Calculated properties

beta-gallium oxide [C2/m, No. 12], (1 0 0) slab, 11.9 Å thick
functional: revPBE+D3(BJ)
ionization energy: 6.9 eV

PdNiSi<sub>2</sub> [Pmn2<sub>1</sub>, No. 31], (1 0 0) slab, 5.1 Å thick
functional: DFT-PBE
surface energy: 1.4 J/m²

LiCo<sub>3</sub>Fe<sub>3</sub>Si<sub>2</sub>Ge<sub>2</sub> [R3m, No. 160]
functional: PET-OMat-S (machine-learned potential)
elastic constant C44: 57.30 GPa
highest zone-centre vibration of the computed cell: 512.5 cm⁻¹
energy of mixing from LiCo3Fe3Ge4 and LiCo3Fe3Si4 in the R3m structure: 8.257 meV/atom
Poisson's ratio (Hill average): 0.294
longitudinal speed of sound in a polycrystal: 6.112 km/s
transverse speed of sound in a polycrystal: 3.304 km/s

PdTeSe [P2<sub>1</sub>3, No. 198]
functional: DFT (LDA)
calculated band gap: 0.0 eV

MoTe<sub>2</sub> (molybdenum ditelluride) [P2<sub>1</sub>/m, No. 11], freestanding sheet, 2 layers thick
functional: PBE+rVV10L
work function: 4.5 eV
experiment: MoTe2 (1T' (monoclinic), P21/m): work function 4.5 eV (film, UPS)

Mg<sub>5</sub>ZnO<sub>6</sub> [Cmmm, No. 65], (0 1 0) slab, 19.0 Å thick
functional: LAK
ionization energy: 4.5 eV

CoZn3O4 [Pm]
functional: DFT-r2SCAN
largest spin moment on one atom: 2.367 μB

GaNO<sub>4</sub> [I-4, No. 82], (1 0 0) slab, 6.8 Å thick
functional: DFT-PBEsol
surface energy: -0.3 J/m²

WTaS4 [P-3m1]
functional: DFT-r2SCAN
density of states within about 0.4 eV of the Fermi level: 0.307 states/eV per atom

Al<sub>4</sub>AsP<sub>3</sub> [P-43m, No. 215], neutral arsenic on the aluminum site (AsAl), 32-atom supercell, referenced to the pure elements
functional: DFT-PBE
formation energy: 2.5 eV

AuInSn [R-3m, No. 166], (11-20) slab, 9.3 Å thick
functional: DFT-PBEsol
surface energy: 0.6 J/m²

Cd<sub>4</sub>Se<sub>3</sub>S [P-43m, No. 215]
functional: PBE0
remark: doubtful: it includes the strain energy of another functional's geometry
energy of mixing from CdSe and CdS in the F-43m structure: 4.402 meV/atom